formula & space group & system & functional & calculated bandgap [eV] & measured \\
\hline
La2In & P63/mmc & (0001)-plane biaxial strain: +3% & DFT (r2SCAN) & 0.00 & - \\
GeTiO3 & R-3 & (0001)-plane biaxial strain: -3% & DFT-LDA & 1.00 & - \\
CuPt-ordered Ga2PAs & R3m & - & PBE0@PBE & 2.51 & Ga2PAs (alloy, F-43m): band gap = 2.0 eV (300 K) \\
AgAuIn2O4 & P-6m2 & - & revPBE & 0.00 & - \\
NbMo & Cmmm & (100)-plane biaxial strain: +3%, cell clamped out of plane & DFT (r2SCAN) & 0.00 & - \\
AgBiCr2O8 & I-4 & - & hybrid DFT (HSE06) & 2.32 & - \\
BeZnS2 & R3m & (0001)-plane biaxial strain: +2% & HSE06+D3(BJ) & 4.02 & - \\
MgZnSe2 & R3m & - & SCAN & 2.03 & - \\
SrBi2O4 & - & 2D sheet, under an in-plane biaxial strain of +1.5% & LAK & 3.09 & - \\
ordered Sn0.25Si0.75 & P-4m2 & - & GW (G0W0 from PBE) & 0.60 & - \\
HfTi2Mo3N6 & P3m1 & - & DFT (PBE) & 0.00 & - \\
GaAl2PAs2 & P3m1 & (0001)-plane biaxial strain: -3.6%, cell clamped out of plane & GW (G0W0 from PBE) & 1.53 & - \\
trigonal LN & - & +1.6% uniaxial strain parallel to [0001] & GW (G0W0 from PBE) & 5.00 & unstrained LiNbO3 (trigonal, R3c): band gap = 4.2 eV (single crystal) \\
GaB4P5 & Cm & (001)-plane biaxial strain: -1.2% & HSE06@PBE & 0.98 & - \\
ordered In0.5Ga1.5O3 & Cm & +1.6% uniaxial strain parallel to [001] & HSE06@PBE & 3.22 & In0.5Ga1.5O3 (alloy, monoclinic beta-Ga2O3 type (dominant), C2/m): band gap = 4.55 eV (film) \\
ordered CdS0.5Se0.5 & P-4m2 & (001)-plane biaxial strain: -1.2% & PBE+rVV10L & 0.63 & - \\
K3ZnH5 & I4/mcm & (001)-plane biaxial strain: +1.5% & HSE06@PBE & 4.80 & - \\
AsSbSeTe2 & - & 2D sheet & HSE03 & 0.91 & - \\
V2WNb2C5 & R-3m & - & rev-vdW-DF2 & 0.00 & - \\
rhombohedral aluminium fluoride & - & under an applied pressure of 2 GPa & PBE0@PBE & 11.01 & AlF3 (R-3c) at ambient pressure: band gap = 11.0 eV (approximate value) \\
ordered Zr0.5Ti0.5I4 & C2 & (100)-plane biaxial strain: -0.5% & hybrid DFT (HSE06) & 1.95 & - \\
Hf3SiSe8 & C2/m & - & hybrid DFT (HSE06) & 0.00 & - \\
SrCaTi2O6 & Fm-3m & - & rSCAN & 2.28 & - \\
ordered Ga0.5Al0.5As & P3m1 & - & hybrid DFT (HSE06) & 1.62 & - \\